Formula & Space group & System & experimental value & Theory & Remark & Result \\
\hline
TaIrCo2 & P4/mmm & - & - & PBEsol & without LO-TO splitting & highest zone-center phonon 243 cm-1 \\
Ga$_{4}$P$_{2}$AsSb & Amm2 & [100] axis strained by +3%, remaining dimensions unchanged & - & SevenNet-0 (machine-learned potential) & - & energy relative to the unstrained cell 6.083 meV/atom; uniaxial stress, positive in tension 2.700 GPa \\
WNbO$_{4}$ & Cmmm & under uniaxial strain of +1.5% in the [100] direction & - & PBEsol & - & lattice constant a 7.087 Å; lattice constant b 7.047 Å; lattice constant c 2.749 Å; density 8.242 g/cm³; mean distance to the nearest neighbour 2.001 Å; shortest distance from W to its first shell of neighbours 1.978 Å \\
zinc-blende GaSb & F-43m & +1.6% uniaxial strain along [001] & unstrained GaSb (zincblende, F-43m): band gap 0.7 eV (300 K) & PBEsol & - & calculated band gap 0.00 eV \\
La4Ti3O12 & R-3 & - & - & TPSS & doubtful & hole mass (harmonic mean over directions) 1.318 m_e \\
body-centered cubic titanium & - & under 2 GPa pressure & - & GFN1-xTB (tight binding) & - & enthalpy relative to the P6/mmm structure -22.96 meV/atom \\
TaMo & Cmmm & - & - & PET-OMAD-S (machine-learned potential) & - & volume 16.4 Å³/atom \\
RbH$_{8}$ScN$_{4}$ & P4/n & - & - & r2SCAN & doubtful & hole mass (harmonic mean over directions) 5.362 m_e \\
ZrTi$_{5}$CrN$_{7}$ & I4mm & - & - & MACE-MPA-0 (machine-learned potential) & - & shear modulus (Hill average) 123.5 GPa; Young's modulus (Hill average) 313.8 GPa; elastic constant C11 414.7 GPa; elastic constant C12 183.3 GPa; elastic constant C13 114.3 GPa; elastic constant C33 405.5 GPa \\
Li$_{2}$AgF$_{3}$ & Immm & under 4.5 GPa pressure & - & WC & - & calculated smallest direct gap 2.462 eV \\
PbSi3C3Sn & P3m1 & +3% uniaxial strain along [11-20], other dimensions held & - & rev-vdW-DF2 & - & uniaxial stress, positive in tension 6.766 GPa \\
PtSnTe$_{4}$ & P2/m & - & - & PBE+D3(BJ) & - & volume 26.9 Å³/atom \\
In2MoO6 & P-31m & - & - & PET-OMat-S (machine-learned potential) & - & elastic constant C44 101.8 GPa; Poisson's ratio (Hill average) 0.291; longitudinal speed of sound in a polycrystal 6.737 km/s; transverse speed of sound in a polycrystal 3.655 km/s; elastic Debye temperature 527.1 K \\
GeSi$_{5}$N$_{8}$ & Pm & under biaxial strain of -1.2% in the (100) plane & - & PBE0 & - & calculated smallest direct gap 6.698 eV \\
As1 Br1 Cd2 & P3m1, no. 156 & - & - & PET-OMat-S+D3(BJ) (machine-learned potential) & - & formation energy -0.33 eV/atom \\
Hf3Si3N8 & Pm & - & - & PET-MAD-S 1.6 (machine-learned potential) & - & bulk modulus 170 GPa \\